Simulation summary

formula, symmetry, system, experiment, method, remark, average volume per atom [Å³/atom]
L12 FePd3, Pm-3m, -2.4% uniaxial strain along [110], -, DFT (LDA), -, 13.5
NpSi, P21/m, -, NpSi (Pnma): volume = 21.18 Å³/atom (diffraction), DFT-PBEsol, doubtful: this method may have relaxed the cell to another structure than the given one, 18.6
Ni3Au4, I4/mmm, -, -, DFT-PBEsol, -, 14.2
TiRh6Au2, Immm, -, -, DFT-PBEsol, -, 14.5
Cu4LiAl, C2/m, [001] axis strained uniaxially by -1%, -, DFT-r2SCAN, -, 12.0
Lu2ZnPtO6, C2/m, -, -, DFT-r2SCAN, -, 11.7
MnIr2Ge, Fm-3m, -, -, DFT-PBEsol, -, 13.9
Mo3S4, R-3, at 3 GPa, Mo3S4 (R-3) at ambient pressure: volume = 18.99 Å³/atom (diffraction), PET-MAD-S 1.6 (machine-learned potential), -, 18.5
D1a WNi4, -, ε_biax = +3% in the (110) plane, unstrained WNi4 (I4/m): volume = 11.67 Å³/atom (diffraction), PET-OMAD-S (machine-learned potential), -, 11.6
V2WSi6, C222, [001] axis strained uniaxially by -2%, -, DFT-HSE06, -, 12.6
Cd2Zn4S2TeSe3, Cm, [001] axis strained uniaxially by +1%, -, DFT-PBEsol, -, 24.1
ordered GaSe0.5S0.5, P21/m, -, -, MACE-MPA-0+D3(BJ) (machine-learned potential), -, 23.7
A-type Y2O3, P-3m1, -3.6% uniaxial strain along [1-100], unstrained Y2O3 (Ia-3): volume = 14.81 Å³/atom (diffraction), PET-OMat-S (machine-learned potential), -, 13.7
CaMgPd2Si2, P-3m1, [11-20] axis strained uniaxially by +0.5%, -, DFT-r2SCAN, -, 18.3
V2TiReS8, Pm, -, -, rVV10, -, 18.2
LiLa2AuO2Se2, P-4m2, -, -, MACE-MPA-0+D3(BJ) (machine-learned potential), -, 18.5
Y3C2, R-3m, -, -, DFT-r2SCAN, -, 21.5
TiV2Cr, Fm-3m, -, -, DFT-r2SCAN, -, 13.4
WAl3, I4/mmm, -, -, HSEsol, -, 14.7
KAlSe2, I4/mcm, ε_biax = +1.2% in the (001) plane, -, revTPSS, -, 26.7
Cu6Si, P4/mmm, -, -, DFT-PBEsol, -, 12.3
BaAl4O7, C2/c, [001] axis strained uniaxially by +3.6%, -, DFT-HSE06, -, 14.1
MoTlO4, Cmmm, -, -, DFT-r2SCAN, -, 12.9
TaIr3O8, R-3, -, -, DFT-HSE06, -, 9.8